{"compound": "La8 P4 S1 Se2", "space_group": "C2/m, #12", "system": "-2.4% strain along [010], no Poisson relaxation", "method": "r²SCAN", "mean distance to the nearest neighbour [Å]": 2.937, "shortest distance from La to its first shell of neighbours [Å]": 2.927, "longest distance from La to its first shell of neighbours [Å]": 3.040}
{"compound": "CaCdCu4O6", "space_group": "Pmm2", "method": "GGA-PBEsol", "density of states within about 0.4 eV of the Fermi level [states/eV per atom]": 0.290}
{"compound": "Cr1 Na1 Se2", "space_group": "P3̄m1, #164", "system": "external pressure of 3 GPa", "method": "r²SCAN", "largest spin moment on one atom [μB]": 3.042, "orbital moment of the most magnetic element [μB]": 0.005, "measured": "Cr1 Na1 Se2 (R-3m) at ambient pressure: ordered moment = 2.36 μB (for Cr, powder neutron diffraction)"}
{"compound": "Nb1 O1", "space_group": "Pm3̄m, #221", "system": "shear strain of +6.75% between the [001] and [110] directions", "method": "HSE", "density of states within about 0.2 eV of the Fermi level [states/eV per atom]": 0.244, "energy relative to the unstrained cell [meV/atom]": 23.47, "shear stress [GPa]": 9.081}
{"compound": "bixbyite In2O3", "space_group": "Ia-3", "system": "-0.75% biaxial strain in the (111) plane", "method": "r²SCAN", "theoretical smallest direct gap [eV]": 1.666, "measured": "unstrained In2O3 (bixbyite, Ia-3): band gap = 2.9 eV (direct)"}
{"compound": "Au1 Ni1 S2", "space_group": "C2/c, #15", "method": "MACE-MPA-0 (machine-learned potential)", "lowest optical phonon at the zone centre (negative if imaginary) [cm⁻¹]": 46.17}
{"compound": "Al2 Se4 Zn1", "space_group": "R3̄m, #166", "method": "GW (G0W0 from r2SCAN)", "theoretical smallest direct gap [eV]": 2.442, "measured": "Al2 Se4 Zn1 (I-4): band gap = 3.52 eV (13 K, optical energy gap)"}
{"compound": "Nb2 Ru3 Ti2 W1", "space_group": "P4mm, #99", "method": "GGA-PBEsol", "bulk modulus [GPa]": 237}
{"compound": "sulvanite-type Cu3NbTe4", "space_group": "P-43m", "method": "r²SCAN", "reflectance at 589 nm [%]": 46.32, "refractive index at 589 nm": 3.307, "extinction coefficient at 589 nm": 2.468, "refractive index at 193 nm": 1.465, "extinction coefficient at 193 nm": 1.609}
{"compound": "Au2 K1 O4 P1", "space_group": "I4̄2m, #121", "method": "LAK", "remark": "doubtful: it includes the strain energy of another functional's geometry", "formation energy [eV/atom]": -1.42}
{"compound": "Mg1 Pt9 Zr2", "space_group": "P4/mmm, #123", "method": "EAM (force field)", "remark": "without LO-TO splitting", "highest zone-center phonon [cm-1]": 348}
{"compound": "Ag2 F6 Re1", "space_group": "P3̄m1, #164", "method": "GGA-PBEsol", "lowest optical phonon at the zone centre (negative if imaginary) [cm⁻¹]": -100.8}
{"compound": "delafossite LaCuO₂", "system": "(112̄0) plane strained biaxially by +1.5%", "method": "r2SCAN0", "theoretical smallest direct gap [eV]": 5.093}
{"compound": "Cs2 K2 Se4 Zr1", "space_group": "C222, #21", "method": "DD-RSH-CAM", "theoretical band gap [eV]": 4.67}
{"compound": "Ca1 Mn1 Pd1", "space_group": "Imma, #74", "method": "GGA-PBEsol", "remark": "not the ground state", "bulk modulus [GPa]": 80}
{"compound": "Fe1 Ga3 Rh2", "space_group": "P4/mmm, #123", "method": "PET-OMat-S (machine-learned potential)", "volume [Å³/atom]": 13.3}
{"compound": "Co3 Ni1", "space_group": "Pm3̄m, #221", "system": "external pressure of 8 GPa", "method": "vdW-DF-cx", "magnetic moment [μB/atom]": 1.35}
{"compound": "TaRh2Al", "space_group": "P4/mmm", "system": "-2% uniaxial strain along [110]", "method": "PET-MAD-S 1.6 (machine-learned potential)", "energy relative to the unstrained cell [meV/atom]": 3.598, "uniaxial stress, positive in tension [GPa]": -3.958}
{"compound": "Nb5 V3", "space_group": "P4/mmm, #123", "method": "r²SCAN", "remark": "doubtful: two programs disagree under PBEsol", "refractive index at 589 nm": 3.236, "extinction coefficient at 589 nm": 3.424, "extinction coefficient at 193 nm": 2.766}
{"compound": "Pd1 Ta1 Ti1 V5", "space_group": "Immm, #71", "method": "r²SCAN", "density [g/cm³]": 8.494, "mean distance to the nearest neighbour [Å]": 2.656, "lattice constant a [Å]": 6.090, "lattice constant b [Å]": 6.150, "lattice constant c [Å]": 6.159, "mean distance from the V site to its 8 nearest neighbours [Å]": 2.656}
{"compound": "Ru2 Si2 U1", "space_group": "I4/mmm, #139", "method": "GGA-PBEsol", "remark": "not the ground state", "theoretical band gap [eV]": 0.00, "measured": "band gap = 0 eV (a metal, no gap)"}
{"compound": "Pd5 Se1 Y1", "space_group": "P4/mmm, #123", "method": "GGA-PBEsol", "remark": "doubtful", "refractive index at 589 nm": 3.055, "extinction coefficient at 589 nm": 3.254}
{"compound": "rutile VO₂", "space_group": "P4₂/mnm, #136", "system": "uudd state", "method": "WC", "magnetic moment [μB/atom]": 0.00}
{"compound": "Hf4AuHgC2", "space_group": "P-6m2", "method": "MACE-MPA-0 (machine-learned potential)", "lowest optical phonon at the zone centre (negative if imaginary) [cm⁻¹]": 39.97}